DFT results

crystal, symmetry, case, measured, theory, remark, result
K3Ta2NbO9, P4/mmm, "neutral Nb-on-Ta antisite, 30-site supercell, all Δμ = 0 relative to the elemental phases", -, SevenNet-0 (machine-learned potential), -, ΔE_f 1.15 eV
theta-Al2O3, -, "(001) facet, t_film = 16.5 Å", "bulk Al2O3 (θ, C2/m): band gap 7.4 eV", PBEsol+D3, -, theoretical electronic band gap 2.71 eV
InGaAlAs3, -, "(11-20)-oriented slab, about 8 Å thick, orientation given in the ordered crystal's axes, with phosphorus in place of the outermost arsenic", -, PBE+D3, -, electron affinity χ 4.03 eV
CaAsTe3, R-3, "sheet, 3 layers", -, r²SCAN+D4, -, electron affinity χ 4.71 eV
ThWB4, Cmmm, "La substituting for Th, 1 in 4", -, r2SCAN, -, DOS near E_F (about ±0.4 eV) 0.273 states/eV per atom
AlCo, P4/mmm, -, AlCo (Pm-3m): bulk modulus 162 GPa, PET-OMat-S (machine-learned potential), -, compression modulus 176 GPa
PtCoAl, I4mm, "(100) facet, t_film = 4.1 Å", -, PBEsol, -, DOS near E_F (about ±0.2 eV) 0.954 states/eV per atom; spin polarization ratio near the Fermi energy -54.54 %; largest on-site spin moment 1.810 μB
β-Si3N4, -, "neutral N vacancy (site 1 of 2), in the silicon-rich limit, using a cell of 28 atoms", -, SevenNet-l3i5 (machine-learned potential), -, ΔE_f 3.31 eV
Zr2CS MAX phase, -, "neutral S interstitial, 32-site supercell, all Δμ = 0 relative to the elemental phases", -, LDA, doubtful: it includes the strain energy of another functional's geometry, ΔE_f 3.65 eV
Al3Se2S, -, 2D form, -, PBEsol+D3(BJ), doubtful: it includes the strain energy of another functional's geometry, heat of formation -0.61 eV per atom
Ge, -, -, "volume 22.63 Å³/atom (298 K, diffraction)", r2SCAN, -, volume per atom 22.8 Å³/atom
HfWN2, P-6m2, -, -, LDA, -, DOS near E_F (about ±0.2 eV) 0.413 states/eV per atom; ⟨v_F⟩ 5.895 10⁵ m/s
alpha-SnO, P4/nmm, "2D form, thickness of 4 layers", "SnO (P4/nmm): electron affinity 3.8 eV (printed film about 4 nm thick, UPS)", r2SCAN, -, electron affinity χ 3.94 eV
HfWNi4, -, "(100)-oriented slab, t_film ≈ 8 Å, surface ∥ parent {001}_tet, Fe replacing the outermost Ni", -, LDA, -, magnetic moment per atom 0.52 μB per atom
GaAl2BAs4, Cm, "neutral Al vacancy (site 1 of 2), 32-site supercell, all Δμ = 0 relative to the elemental phases", -, PBEsol, doubtful, ΔE_f 2.49 eV
MgCd2Se3, P63mc, -, -, GLLB-SC, -, theoretical minimum vertical band gap 2.104 eV
Cu3VSe3S, R3m, -, -, PBEsol, -, theoretical electronic band gap 0.76 eV
CdZnSSe, P3m1, -, -, PBE, -, unit cell dimension a 4.107 Å; c-axis length 13.58 Å
RbLaMg2O4, P4/mmm, -, -, PBEsol, -, unit cell dimension a 4.046 Å; c-axis length 7.443 Å; density ρ 4.592 g/cm3; ⟨d_NN⟩ 2.212 Å; average distance between Rb and its 8 nearest neighbours 2.999 Å
CuGaW2O8, P2, -, -, PW91, doubtful: it includes the strain energy of another functional's geometry, heat of formation -1.87 eV per atom
ordered GaP0.5As0.5, R3m, "Ge substituting for As (site 1 of 2), site fraction 1/8", -, PBE, doubtful, total spin moment per cell 0.432 μB; largest on-site spin moment 0.039 μB
FeNi2, Pmmm, -, -, EAM (force field), -, volume per atom 10.5 Å³/atom
vacancy-ordered double perovskite Cs2TeCl6, Fm-3m, "Tl substituting for Cs, site fraction 1/8", -, PBE, -, unit cell dimension a 10.75 Å; average of the 12 shortest interatomic distances from the doping site 3.732 Å; atomic volume change ΔΩ/Ω_0 -1.650 %
hcp Y, P63/mmc, -, -, SCAN, -, DOS near E_F (about ±0.4 eV) 1.579 states/eV per atom